Calculated properties

compound  space group  case  functional  remark  maximum zone-center phonon frequency (no LO-TO splitting) [1/cm]  measured
tetragonal Fe3MoSi2  P4/mmm, tetragonal  uniaxial [001] strain of -0.8%  MACE-MPA-0 (machine-learned potential)  without LO-TO splitting  326  -
trigonal ZrKCsF6  P312, trigonal  -3% biaxial strain parallel to (10-10)  PBEsol  without LO-TO splitting  563  -
tetragonal BiLaO2Br2  P4mm, tetragonal  -  PBEsol  without LO-TO splitting  447  -
monoclinic InCu5  C2/m, monoclinic  +1.5% biaxial strain parallel to (001)  PET-OMat-S (machine-learned potential)  without LO-TO splitting  227  -
orthorhombic Al2PSb  Pmc2_1, orthorhombic  -  PBEsol  without LO-TO splitting  420  -
HP1-SiS2  P21/c  +0.8% uniaxial strain along [010]  PET-OMat-S+D3(BJ) (machine-learned potential)  without LO-TO splitting  594  unstrained SiS2 (bulk chain structure of edge-sharing tetrahedra, Ibam): highest zone-centre phonon 630 cm⁻¹ (Raman)
orthorhombic SiO2  C222_1, orthorhombic  under 2 GPa  PBEsol  without LO-TO splitting  1247  SiO2 (rutile (stishovite), P42/mnm) at ambient pressure: highest zone-centre phonon 967 cm⁻¹ (Raman scattering)
tetragonal NiMgO2  I4_1/amd, tetragonal  -  r²SCAN  not the ground state; without LO-TO splitting  508  -